DFT results

PET-OMat-S (machine-learned potential) gives a neutral sulfur monovacancy (V_S) (next to 3 Zr) in S4 Ti1 Zr1 in P-3m1 (24-atom supercell, referenced to the pure elements) (remark: doubtful: it includes the strain energy of another functional's geometry) a defect formation energy of 2.85 eV. PBEsol gives a sheet of BiSbSe2Te a lattice constant a of 4.124 Å, a lattice constant b of 7.157 Å and a height between the outermost atoms of 7.223 Å. PBEsol gives CdCuSe2 in R3m a volume of 23.4 Å³/atom. HSE06@PBE gives gallium nitride in R-3m a theoretical band gap of 1.73 eV. In experiments on GaN (phase not stated), the band gap is 3.5 eV (direct, at low temperature). LDA gives the Ga1 In2 P3 (100) surface in Imm2 (8.0-Å-thick slab) an electron affinity of 4.26 eV. PBEsol gives an atomically thin sheet of Mo1 Se1 Te1 a theoretical band gap of 1.23 eV. LDA gives an atomically thin sheet of Hf1 S4 Zr1 in C2/m (3 ML) an ionization energy of 6.49 eV. LDA predicts that Al1 Ga1 La2 O6 in R-3 (remark: without LO-TO splitting) has a top optical phonon of 756 cm-1. PBEsol predicts that the orthorhombic tungsten diphosphide (010) surface (16.7-Å-thick slab) has a work function of 4.97 eV. r²SCAN predicts that a fluorine atom occupying an oxygen lattice site (F_O) (site 5 of 5) in Hf1 O5 W1 in Pm (site fraction 1/20) has a density of states within about 0.4 eV of the Fermi level of 0.055 states/eV per atom. revPBE predicts that an aluminum atom occupying a gallium lattice site (Al_Ga) (site 6 of 6) in As1 Ga6 Sb5 in Cm (site fraction 1/18) has a theoretical gap between filled and empty levels of 0.000 eV. LAK gives Co1 Ge2 Ni3 Si2 in Pm (remark: doubtful: it includes the strain energy of another functional's geometry) an energy of formation of -0.18 eV/atom. LDA gives the (100) surface of Nb2AsP in Imm2 (8.4 Å film) a work function of 4.84 eV. r²SCAN gives Fe substituting for Ni in NiO in R-3m (1 in 14) (remark: doubtful: it includes the strain energy of another functional's geometry) a substitution energy of 0.23 eV. PBE gives Ge5C3 in P-43m a volume of 14.8 Å³/atom. WC gives diamond cubic Si in Fd-3m a volume of 20.4 Å³/atom. When Si (Fd-3m) is measured, the volume is 20.02 Å³/atom (diffraction). LDA gives Co1 Ru1 Ta1 Ti1 in P4mm (remark: doubtful: it includes the strain energy of another functional's geometry) an energy of formation of -0.39 eV/atom. r²SCAN gives an oxygen atom occupying a nitrogen lattice site (O_N) in C1 N1 Ti2 in I41/amd (site fraction 1/8) a lattice constant a of 4.279 Å, a lattice constant c of 8.609 Å, a mean distance from the doped site to its 6 nearest neighbours of 2.209 Å and a change in volume per atom of 0.227 %. GLLB-SC gives Mg2 S1 Se1 Te2 Zn2 in Pm a mean electron mass of 0.21 m_e. HSE06 predicts that the cuprite-type silver oxide (111) surface (5.4-Å-thick slab) has a theoretical smallest direct gap of 1.595 eV. Measurements on bulk Ag2O (Pn-3m) find a band gap of 1.2 eV (300 K). PBE0@PBE gives Hf3 O8 Zr1 in Amm2 a theoretical widest gap near the Fermi level of 7.101 eV and a theoretical gap between filled and empty levels of 7.101 eV. PBE gives HfTiNb4Mn2P4 in Pm a net moment of 0.34 μB/atom. PBE gives a neutral Ta vacancy in a sheet of TaNbS2Se2 (36-atom cell, from the pure elements) (remark: doubtful: it includes the strain energy of another functional's geometry) a defect formation energy of 3.81 eV. PBEsol predicts that C substituting for N in Ga2NAs in R3m (1 in 7) has a substitution energy of 1.07 eV. PBEsol gives an aluminum atom occupying a germanium lattice site (Al_Ge) (site 3 of 3) in Ge3 Si5 in P3m1 (site fraction 1/12) a lattice constant a of 3.882 Å, a lattice constant c of 12.87 Å, a mean distance from the doped site to its 4 nearest neighbours of 2.425 Å and a change in volume per atom of 0.335 %. LDA gives the lead iodide (001) surface in P42/mnm (11.8-Å-thick slab) a theoretical band gap of 1.78 eV. As measured, bulk PbI2 (P-3m1) has a band gap of 2.5 eV. MACE-MPA-0 (machine-learned potential) gives the Ge1 Hg1 Sb2 (11-20) surface in R3m (6.7-Å-thick slab) a surface energy of 0.19 J/m2. HSE06 gives the (11-20) surface of HgZnTe2 in R3m (6.7 Å film) an ionization energy of 5.50 eV. Stillinger-Weber (force field) predicts that Cd1 S2 Zn1 in R3m has a volume of 22.2 Å³/atom. MACE-MPA-0 (machine-learned potential) gives HfTa2C3 in P-3m1 a shear modulus (Hill average) of 227.4 GPa, a Young's modulus (Hill average) of 561.6 GPa, an elastic constant C11 of 640.8 GPa, an elastic constant C12 of 193.5 GPa, an elastic constant C13 of 217.8 GPa and an elastic constant C33 of 638.0 GPa. revPBE+D3(BJ) gives a thin (010)-oriented layer of Al1 As1 Ba2 (roughly 8 angstroms thick, using the ordered phase's crystallographic axes, outermost aluminum atoms replaced by tin) a density of states within about 0.2 eV of the Fermi level of 0.849 states/eV per atom. PBE gives the (001) surface of AlN in Fm-3m (6.1 Å film) a theoretical band gap of 3.14 eV. When bulk AlN (2H, P63mc) is measured, the band gap is 6.2 eV (300 K).